We ran TPSS on a sheet of lead(II) oxide (PbO) (+1% biaxial strain in its plane) and found that its E$_{vac}$ − E$_{VBM}$ is 4.48 eV.
We ran PBE+U on NiSc$_2$SrO$_5$ in I4/mcm, #140 and found that its total magnetic moment per atom is 0.22 μ_B/atom.
We ran MS2 on Nb$_2$Ti$_4$C$_3$N$_3$ in Pm, #6 (-0.8% biaxial strain in the (001) plane) and found that its average DOS within approximately ±0.4 eV of the Fermi level is 0.315 states/eV per atom.
We ran DFT-r2SCAN on ordered Si$_{0.5}$Ge$_{0.125}$Sn$_{0.375}$ in Cm, #8 (-4.5% biaxial strain in the (001) plane) and found that its V/N is 24.2 Å³/atom.
When manganese copper nitride (Mn$_3$CuN) in P$\bar{4}$m2, #115 is calculated with AM05, the average DOS within approximately ±0.4 eV of the Fermi level is 0.856 states/eV per atom and the maximum spin magnetic moment on a single atom is 2.446 μ_B. When Mn3CuN (tetragonal, P4/mmm) is measured, the ordered moment is 2.85 μB (for Mn, Mn I and II sites, approximate).
When GeSi2O6 in C2 (+2% biaxial strain in the (001) plane) is calculated with DFT-PBEsol, the V/N is 13.5 Å³/atom.
We ran revPBE+D3(BJ)+SOC on CuAgN in P$\bar{6}$m2, #187 and found that its average DOS within approximately ±0.2 eV of the Fermi level is 0.404 states/eV per atom and its mean Fermi speed is 5.192 10⁵ m/s.
We ran MACE-MPA-0 (machine-learned potential) on In$_3$LuO$_6$ in Cm, #8 and found that its formation energy from the elements is -2.19 eV atom⁻¹.
We ran PET-OMat-S (machine-learned potential) on thortveitite-type In2Ge2O7 in C2/m (+0.8% uniaxial strain along [100]) and found that its V/N is 13.5 Å³/atom. Measurements on unstrained In2Ge2O7 (C2/m) find a volume of 12.73 Å³/atom (300 K, diffraction).
When WAg in Pmma is calculated with PBE+rVV10L (remark: doubtful: it includes the strain energy of another functional's geometry), the formation energy from the elements is 0.67 eV atom⁻¹.
When ordered Sr$_{0.5}$Ca$_{0.5}$TaO$_3$ in Imm2, #44 is calculated with SevenNet-l3i5 (machine-learned potential) (remark: without LO-TO splitting), the top zone-centre optical mode is 680 cm-1.
We ran DFT (LDA) on indium nitride (InN) in P$\bar{6}$m2, #187 and found that its V/N is 12.7 Å³/atom. Experimentally, InN (P63mc) has a volume of 15.39 Å³/atom (diffraction).